Calculated properties

Within GFN1-xTB (tight binding), AlGa₂As₃ (space group #156) (+2% strain applied along the [112̄0] axis) is found to have a strain energy per atom of 2.005 meV atom⁻¹ and a uniaxial normal stress (compression negative) of 1.382 GPa.
Measurements on unstrained NiFe (P4/mmm) find a = 2.533, c = 3.582 Å (diffraction). Measurements on unstrained NiFe (tetrataenite, P4/mmm) find a density of 8.28 g/cm³. Within PBEsol, L10 NiFe (space group P4/mmm) (-2.4% biaxial strain in the (001) plane) is found to have a unit-cell parameter a of 2.417 Å, a c-axis length of 3.625 Å, a mass density of 8.984 g cm⁻³, a mean nearest-neighbour distance of 2.417 Å, a d_min(Ni–first shell) of 2.417 Å and a largest Ni–ligand distance in the first coordination shell of 2.491 Å.
Cu4In3GaO8 (space group P2/m) (at 12 GPa) was studied in r²SCAN+D3(BJ) (remark: doubtful), where its directionally averaged hole effective mass (harmonic mean) equals 2.796 m_e.
AuCo₃ (space group #221) was studied in PBEsol, where its unit-cell parameter a equals 3.642 Å, its mass density equals 12.85 g cm⁻³ and its mean nearest-neighbour distance equals 2.575 Å.
Within LDA, Ge₄C (space group #74) is found to have a lowest ω_opt(Γ) (< 0 if imaginary) of -711.9 cm^-1.
AuPt (space group #187) (+0.75% biaxial strain parallel to (0001)) was studied in PET-OMAD-S (machine-learned potential), where its cell volume per atom equals 16.1 Å3/atom.
GaAgPtZn (space group #216) was studied in PBE, where its formation enthalpy equals -0.21 eV/atom.
ZnPb₆Se₇ (space group #166) (+2.4% strain applied along the [0001] axis) was studied in PBEsol, where its cell volume per atom equals 26.9 Å3/atom.
PbIr₃ (space group #221) was studied in r2SCAN, where its mass density equals 19.98 g cm⁻³, its mean nearest-neighbour distance equals 2.845 Å, its unit-cell parameter a equals 4.023 Å and its average distance from the Pb site to its 12 nearest neighbors equals 2.845 Å.
iron (Fe) (space group #225) (ferromagnetic order) was studied in PBE, where its density of states within about 0.4 eV of the Fermi energy equals 1.660 states/eV per atom and its spin polarization near the Fermi level equals 15.93 %.
Within r²SCAN+rVV10, Sc4InN5 (space group C2/m) is found to have an electron effective mass m* of 0.42 m_e.
Within PBE, FeLiK₂H₆ (space group #123) is found to have a formation enthalpy of 0.00 eV/atom.
Within r2SCAN, Ni₂PtTiSi₄ (space group #6) is found to have a formation enthalpy of -0.42 eV/atom.
Within LDA, B₆PSb₅ (space group #156) is found to have a GH of 93.22 GPa, an isotropic Young's modulus in the Voigt–Reuss–Hill (VRH) scheme of 221.0 GPa, a c11 of 248.4 GPa, a c12 of 56.09 GPa and a c13 of 42.24 GPa.
Within PBEsol, a sheet of RuNiCl6 is found to have an electron affinity χ of 5.86 eV.
Measurements on FeWB (Pnma) find a = 5.824, b = 3.164, c = 6.816 Å (300 K, synchrotron powder X-ray diffraction, on the paper's own axes). Within PBE, FeWB (space group #62) is found to have a unit-cell parameter a of 5.847 Å, a lattice constant b of 3.156 Å and a c-axis length of 6.800 Å.
Within LDA, Sn₂CuAu (space group #164) (under biaxial strain of +1.6% in the (0001) plane, other dimensions fixed) is found to have a computed energy band gap of 0.00 eV.
Within LAK, cubic SrZrO3 (space group Pm-3m) (at 2.5 GPa) is found to have an electron effective mass m* of 0.53 m_e.
Sn₄SeTe₇ (space group #6) (in the unit cell of W₄SeTe₇) was studied in LDA, where its density of states within about 0.4 eV of the Fermi energy equals 0.424 states/eV per atom.
GaTlAs₂ (space group #123) was studied in PBEsol, where its formation enthalpy equals 0.25 eV/atom.
Within PBEsol, pyrite-type CdS2 (space group Pa-3) (+1% uniaxial strain along [111]) (remark: without LO-TO splitting) is found to have a highest phonon wavenumber at q = 0 (without LO–TO splitting) of 488 cm^-1.
Within PET-OMAD-S+D3(BJ) (machine-learned potential), Zn₂NBr (space group #156) is found to have a lowest ω_opt(Γ) (< 0 if imaginary) of 65.47 cm^-1.
Within PBEsol, W₂NbGe₃Si₃ (space group #107) (-2% biaxial strain parallel to (100)) is found to have a cell volume per atom of 14.1 Å3/atom.
IrAgCu (space group P3m1) was studied in PW91 (remark: doubtful), where its Fermi velocity averaged over the Fermi surface equals 3.865 10⁵ m/s.
Experiment gives GeBi4Te7 (P-3m1) a density of 7.638 g/cm³ (trigonal, calculated from X-ray cell) and a = 4.352, c = 23.925 Å (hexagonal). GeBi₄Te₇ (space group #164) was studied in rVV10, where its mass density equals 7.171 g cm⁻³, its mean nearest-neighbour distance equals 3.122 Å, its unit-cell parameter a equals 4.458 Å, its c-axis length equals 24.24 Å and its average distance from the Bi site to its 6 nearest neighbors equals 3.216 Å.
Sn4S5Se3 (space group Cm) (-3% biaxial strain in the (001) plane) was studied in PBEsol, where its strain energy per atom equals 13.81 meV atom⁻¹ and its mean in-plane stress σ∥ (positive = tensile) equals -3.169 GPa.
Within PBEsol, SnSSe (space group R3m) (+1.6% uniaxial strain along [1-100]) is found to have a strain averaged over the two transverse directions of -0.353 %.
β-Ga2O3 (space group C2/m) (+2% biaxial strain in the (100) plane) was studied in PET-OMat-S (machine-learned potential), where its strain energy per atom equals 5.869 meV atom⁻¹ and its mean in-plane stress σ∥ (positive = tensile) equals 4.143 GPa.
A two-dimensional structure of GaIn₃Te₂Se₂ was studied in PBEsol (remark: doubtful), where its ionisation energy equals 5.63 eV.
Sn₂Hg₄S₅Te (space group #156) (0.5 GPa) was studied in MACE-MPA-0 (machine-learned potential), where its cell volume per atom equals 23.7 Å3/atom.
Mn₇CuC₂ (space group #123) was studied in LDA (remark: doubtful), where its unit-cell parameter a equals 5.228 Å, its c-axis length equals 3.691 Å, its mass density equals 7.772 g cm⁻³ and its mean nearest-neighbour distance equals 1.999 Å.
A sheet of CoCl2 (+2% uniaxial strain in its plane, at right angles to a shortest lattice vector) was studied in PBE+U, where its electron affinity χ equals 4.82 eV.